Computed values

LDA run on HfSe2, sheet, under -0.8% of biaxial strain in its plane finished: electron affinity χ = 5.3 eV
GGA-PBE run on Pd, Ag_Pd center, 1-in-27 replacement finished: unit-cell edge length a = 3.950 Å, mean distance between the dopant and its 12 nearest neighbours = 2.800 Å, atomic volume change ΔΩ/Ω0 = 0.541 %
SevenNet-l3i5+D3(BJ) (machine-learned potential) run on GaIn2SSe2 (#8) finished: formation energy per atom = -0.5 eV atom⁻¹
GGA-PBEsol run on ordered Hf0.5Ti0.5O2 (#119), V_Hf^× center, 30-atom simulation cell finished: total spin moment ms of the cell = 4 μ_B, highest spin moment of any atom = 0.864 μ_B
GGA-PBE run on GeO6Si2 (#21) (remark: doubtful: the cell and its end members may not have kept one structure) finished: enthalpy of mixing ΔH_mix from the P6222 end members SiO2 and GeO2 = 4.036 meV atom⁻¹
r²SCAN run on Ni2SiO4 (Fd-3m) finished: highest spin moment of any atom = 1.660 μ_B; vs observed: Ni2SiO4 (Pnma): ordered moment = 2.08 μB (for Ni, 2 K, neutron powder diffraction)
GGA-PBEsol run on calcite-type BInO3, N_O center, 16.7% N-doped (remark: doubtful) finished: theoretical maximum bandgap in the neighbourhood of the Fermi energy = 1.494 eV; vs observed: undoped BInO3 (calcite type, R-3c): band gap = 5.3 eV (powder)
r²SCAN run on HfN3Ti2 (#164), V_Hf^× center, 24-atom simulation cell finished: density of states within about 0.4 eV of the Fermi energy = 0.336 states/eV per atom
GGA-PBEsol run on (110) CsCl-type CdSm surface, 5.4-Å-thick slab finished: workfunction = 3.0 eV
MACE-MPA-0 (machine-learned potential) run on Cu3Ni (#166) finished: average volume per atom = 12 Å3/atom
GGA-PBEsol run on Mo2TaW2Y (#44) finished: density of states within about 0.4 eV of the Fermi energy = 0.539 states/eV per atom, enthalpy of mixing ΔH_mix from the F-43m end members YTaW4 and YTaMo4 = 2.861 meV atom⁻¹
PBE+D3(BJ) run on ordered In0.5Ga0.5Se (#186), freestanding sheet, 2 layers thick finished: theoretical minimum direct energy gap = 1.113 eV